TiVCo<sub>4</sub>Sn<sub>2</sub> (space group #123) (1 + 1 superlattice) was studied in PBEsol, where its maximum local spin moment equals 1.004 μ_B. A sheet of BiSbSTe2 (two layers, parallel, Te over S) was studied in LDA (remark: doubtful), where its ionization potential (IP) equals 6.22 eV. Within PBEsol, YTaSi<sub>2</sub> (space group #26) is found to have a volume per atom of 17.4 Å³ per atom. MnFeS<sub>2</sub>O<sub>8</sub> (space group #38) (2 + 2 superlattice) was studied in MACE-MPA-0 (machine-learned potential), where its Hill shear modulus equals 28.64 GPa, its Young's modulus (Voigt–Reuss–Hill average) equals 74.35 GPa, its ν<sub>VRH</sub> equals 0.298, its polycrystalline longitudinal elastic wave velocity v<sub>l</sub> equals 5.483 km s⁻¹, its isotropic aggregate V<sub>S</sub> equals 2.941 km s⁻¹ and its Θ<sub>D</sub> (elastic) equals 419.6 K. Within PBEsol, Mg<sub>2</sub>ZnCdHg<sub>2</sub>Te<sub>6</sub> (space group #25) (1 + 1 superlattice) is found to have a hole conductivity effective mass (directional harmonic mean) of 0.160 m_e. TiMoS<sub>4</sub> (space group #187) was studied in PBE+D3(BJ), where its E<sub>f</sub> equals -1.12 eV/atom. LaYLuAlO<sub>6</sub> (space group #146) (1 + 1 superlattice) was studied in PBE (remark: doubtful: it includes the strain energy of another functional's geometry), where its E<sub>f</sub> equals -3.21 eV/atom. K<sub>2</sub>PtSeS (space group #47) (1 + 1 superlattice) was studied in LDA, where its ρ<sub>calc</sub> equals 5.338 g/cc, its avg. NN distance r<sub>NN</sub> equals 2.721 angstrom, its a-axis length equals 3.651 angstrom, its unit cell dimension b equals 7.012 angstrom, its lattice constant c equals 9.339 angstrom and its average distance d<sub>avg</sub> from S to the 2 nearest atoms equals 2.365 angstrom. Within SevenNet-l3i5+D3(BJ) (machine-learned potential), ZrSnSSe<sub>3</sub> (space group #156) (1 + 1 superlattice) is found to have an E<sub>f</sub> of -0.92 eV/atom. A sheet of SnBiSbS4 was studied in r2SCAN (remark: doubtful), where its ionization potential (IP) equals 5.97 eV. Within PBEsol, ordered In0.25Ga0.25Al0.5N (space group Pm, no. 6) (2 + 2 superlattice) is found to have a hole conductivity effective mass (directional harmonic mean) of 0.732 m_e. A sheet of BiSbTe3 (two layers, turned 180°, Te over Bi) was studied in MACE-MPA-0+D3(BJ) (machine-learned potential), where its adhesion energy between the two layers equals 0.479 J/m^2. Within r2SCAN, Ba<sub>2</sub>F<sub>2</sub>IBr (space group #99) (1 + 1 superlattice) is found to have a mean clamped-ion dielectric constant of 3.230, an isotropically averaged refractive index n(λ → ∞) of 1.797 and a n<sub>e</sub> − n<sub>o</sub> of -0.037. ordered ZnTe0.25S0.25Se0.5 (space group P3m1, no. 156) (3 + 3 superlattice) was studied in Stillinger-Weber (force field), where its volume per atom equals 23.7 Å³ per atom. Within AM05, GaAlAsP (space group #25) (1 + 1 superlattice) is found to have a calculated energy gap of 1.20 eV. Within PBEsol, HfZrPd<sub>2</sub>Sn<sub>2</sub> (space group #115) (1 + 1 superlattice) (remark: doubtful) is found to have an average electron effective mass of 0.51 m_e. Within r2SCAN, CoPdBiAs (space group #25) is found to have a density of states within about 0.4 eV of the Fermi energy of 0.675 states/eV per atom. Within optB88-vdW, a two-dimensional crystal of titanium(IV) selenide (two layers, turned 180°, Se over Se) is found to have a density of states within about 0.2 eV of the Fermi energy of 0.211 states/eV per atom and an adhesion energy between the two layers of 0.263 J/m^2. Within r2SCAN, rutile hafnium(IV) oxide is found to have a volume per atom of 12.4 Å³ per atom. When HfO2 (P21/c) is measured, the volume is 11.53 Å³/atom (diffraction). CdMnS<sub>2</sub> (space group #156) was studied in LDA, where its net magnetic moment μ equals 1.25 μ_B/atom. Within PBEsol, RbAgY<sub>2</sub>F<sub>8</sub> (space group #10) (1 + 1 superlattice) (remark: doubtful) is found to have a hole conductivity effective mass (directional harmonic mean) of 5.545 m_e. Within PBE, NbMoN<sub>2</sub> (space group #164) is found to have a calculated energy gap of 0.00 eV. Within PBE, MnCdPI (space group #156) is found to have a calculated energy gap of 0.00 eV. Within PBE, In<sub>2</sub>Ga<sub>2</sub>P<sub>2</sub>SbAs (space group #156) (1 + 1 superlattice) is found to have an E<sub>f</sub> of -0.20 eV/atom.